In experiments on Y2(SO4)3 (Pbcn), the volume is 15.91 Å³/atom (diffraction). Within r2SCAN meta-GGA, diyttrium trisulfate (Y2(SO4)3) (C2/c) is found to have a V/N of 13.2 A^3/atom.
Within r2SCAN meta-GGA, Sr2Au5Ge (I4mm) is found to have a V/N of 25.4 A^3/atom.
Within r2SCAN meta-GGA, Sc2Mo4Ga3C3 (C2/c) is found to have a V/N of 14.0 A^3/atom.
Within r²SCAN+U, NaCuNiF6 (P-31c) is found to have a V/N of 12.3 A^3/atom.
Within r2SCAN meta-GGA, Rh4Sb3Te5 (R3) is found to have a V/N of 22.5 A^3/atom.
NpPo (R-3m) was studied in r²SCAN+rVV10, where its V/N equals 33.5 A^3/atom.
Within r2SCAN meta-GGA, Ca5Mg3 (I4/mcm) is found to have a V/N of 35.5 A^3/atom.
Ca4AsBr5 (C2/m) was studied in r²SCAN+rVV10, where its V/N equals 30.5 A^3/atom.
Ca3Ag2Si4 (C2/m) was studied in r2SCAN meta-GGA, where its V/N equals 21.9 A^3/atom.
Within r2SCAN meta-GGA, AgMnS2 (Cm) is found to have a V/N of 18.7 A^3/atom.
Within r2SCAN meta-GGA, LaCuAs2 (I4/mmm) is found to have a V/N of 20.8 A^3/atom.
NbI2Cl5 (I4mm) was studied in r²SCAN+rVV10, where its V/N equals 33.8 A^3/atom.
TlCuSnTe3 (P21/m) was studied in r²SCAN+rVV10, where its V/N equals 30.3 A^3/atom.
Hf3Ni2CuZn3 (P-62m) was studied in r2SCAN meta-GGA, where its V/N equals 15.2 A^3/atom.
Within r2SCAN meta-GGA, Hf4Ti2C3Sb3 (C2/c) is found to have a V/N of 16.6 A^3/atom.
Within r²SCAN+rVV10, koettigite (Zn3(AsO4)2·8H2O) is found to have a V/N of 8.2 A^3/atom.